First-principles data

When beryllium mercury telluride (BeHg6Te7) (space group R3m, rhombohedral) is calculated with HISS, the computed direct gap Eg,dir is 0.518 eV and the mh* (harmonic average over directions) is 0.103 m₀. We ran optB88-vdW on HfGe2 (space group Cmcm) (-1.5% biaxial strain in the (010) plane) and found that its density of states N(E) averaged over approximately EF ± 0.2 eV is 0.270 states/eV per atom, its E_strained − E_unstrained is 5.540 meV atom⁻¹ and its ⟨σ∥⟩ (tension positive) is -3.309 GPa. When In3AlSb3As (space group Cm, monoclinic) is calculated with rSCAN, the computed direct gap Eg,dir is 0.411 eV. We ran RPA@PBEsol on intermetallic Mn3FeNi2Al6 (space group Cmmm, orthorhombic) (remark: doubtful: it includes the strain energy of another functional's geometry) and found that its heat of formation is -0.4 eV atom⁻¹. When molybdenum vanadium carbide (MoV2C2) (space group R-3m, rhombohedral) (on the lattice of TiV2C2) is calculated with r2SCAN, the product of resistivity and electron mean free path along the c direction is 6.089 10⁻¹⁶ Ω m². We ran r2SCAN on intermetallic Hf5Cr (space group Cmmm, orthorhombic) and found that its mass density is 12.81 g/cm³, its mean distance to the closest neighbouring atom is 2.813 angstrom, its unit cell dimension a is 4.898 angstrom, its unit cell dimension b is 15.14 angstrom, its c is 3.302 angstrom and its d_avg (Hf site to first-shell neighbours) is 3.160 angstrom. We ran PBEsol on tantalum tetratelluride (space group P4/mcc, tetragonal) (+1.12% shear strain between [110] and [001]) and found that its E_strained − E_unstrained is 0.098 meV atom⁻¹ and its shear stress is 0.109 GPa. We ran HSE06 on CsCl-type zirconium cobalt (remark: not the ground state) and found that its average volume per atom is 17 Å³ per atom. In the lab, ZrCo (Pm-3m) shows a volume of 16.09 Å³/atom (diffraction). We ran LDA on scandium(III) oxide (space group C2/m, monoclinic) and found that its computed direct gap Eg,dir is 3.864 eV. When Sc2O3 (Ia-3) is measured, the band gap is 6.3 eV. We ran PBEsol on intermetallic Pt3Ni2In (space group P4/mmm, tetragonal) (on the lattice of Pt3Ni2Au) and found that its min. optical phonon freq. at Γ (imag. as negative) is 59.55 cm-1. We ran LDA on Zn2Ge2P3Sb (space group C2) and found that its heat of formation is 0.0 eV atom⁻¹. We ran r2SCAN on NbPdGa (space group P-6m2) and found that its density of states N(E) averaged over approximately EF ± 0.2 eV is 0.635 states/eV per atom, its mean carrier speed at the Fermi energy is 2.595 10⁵ m/s, its unscreened plasma energy averaged over polarisation directions is 2.701 eV, its in-plane Drude plasma frequency is 2.263 eV, its Drude plasma energy ħω_p along the c axis is 3.411 eV and its bulk resistivity × MFP, directional mean is 18.35 10⁻¹⁶ Ω m². We ran HISS on intermetallic CuYIn (space group P6_3/mmc, hexagonal) and found that its B0 is 73 GPa. We ran WC on K4Na2AsBi (space group P-6m2) and found that its average volume per atom is 35 Å³ per atom. When magnesium silver tin sulfide (MgAg2SnS4) (space group P-42m, tetragonal) is calculated with r2SCAN0, the average volume per atom is 24 Å³ per atom. When In3B3As2Sb4 (space group P3m1, trigonal) is calculated with PBEsol, the heat of formation is 0.3 eV atom⁻¹.